Computed values

rock-salt HfC, (0 0 1) surface, t_film = 9.3 Å by RPBE => work function 3.87 eV [experiment: HfC (Fm-3m): work function = 3.4 eV]
Pd (space group Fm-3m), (111) surface, 4.5 Å film by RPBE => work function 4.87 eV [experiment: work function = 5.67 eV ((111) face, from a review of measurements)]
PtPdGeSi (space group Pmn2₁), (1 0 0) surface, t_film = 3.6 Å by PBEsol => work function 4.81 eV
TiNiAl2 (space group I4/mmm), (100) surface, 6.5 Å film by LDA (remark: doubtful) => work function 4.34 eV
Ca₂N (space group R3̄m), (112̄0) surface, t_film = 5.3 Å by LDA => work function 2.57 eV [experiment: Ca2N (R-3m): work function = 3.5 eV (photoemission)]
NaHg₂ (space group P6/mmm), (101̄0) surface, t_film = 9.0 Å by LDA => work function 4.10 eV
FeCo₂, (0001) film, roughly 12 Å in thickness, a {111} face of the cubic parent, outermost cobalt substituted with iridium by PBEsol => work function 5.31 eV
Pb (space group Fm-3m), (001) surface, 7.4 Å film by PBEsol => work function 3.83 eV [experiment: Pb (Fm-3m): work function = 4.25 eV]
TaNbSb2 (space group Imm2), (010) surface, 5.6 Å film by PBE => work function 4.19 eV
WMn₂B₄ (space group Immm), (0 1 0) surface, t_film = 7.7 Å by PBE => work function 5.03 eV
TiAl2N3 (space group Pmmn), (010) surface, 8.2 Å film by PBEsol => work function 3.04 eV
ordered NiGe₀.₅Si₀.₅ (space group Pmn2₁), (1 0 0) surface, t_film = 10.2 Å by optB88-vdW => work function 4.63 eV
Ca₃GaAl₂Sb (space group Imm2), (1 0 0) surface, t_film = 6.5 Å by LDA => work function 3.66 eV
Be₂Cr (space group P6₃/mmc), (101̄0) surface, t_film = 3.6 Å by vdW-DF-cx (remark: doubtful) => work function 4.63 eV
Si₃C, (11-20) film, film thickness ~8 Å by PBEsol => work function 4.69 eV
WMoVS₆ (space group Cm), sheet, 1 monolayer by LDA => work function 6.04 eV
L10 TiGa (space group P4/mmm), (110) surface, 9.8 Å film by PBE => work function 4.01 eV
HfCoNiSi₂ (space group I4̄m2), (1 0 0) surface, t_film = 3.7 Å by PBE => work function 4.40 eV
fcc Al, (1 1 0) surface, t_film = 7.1 Å by PBEsol => work function 4.02 eV [experiment: work function = 4.28 eV (fcc, (110) face)]
rock-salt TaC (space group Fm-3m), (001) surface, 17.9 Å film by RPBE => work function 3.45 eV [experiment: work function = 4.3 eV ((001) face, experiment quoted from Aizawa)]
Ni3In2Bi2 (space group C2/m), (001) surface, 10.2 Å film by LDA => work function 4.48 eV
MnFeP2 (space group Pmn21), (010) surface, 10.4 Å film by PBEsol => work function 4.93 eV
TaZrN, (100) film, thickness ≈ 8 Å, Nb substituted for the outermost Zr by AM05 => work function 3.73 eV
Ta2NbN3 (space group Imm2), (010) surface, 4.5 Å film by r2SCAN => work function 4.29 eV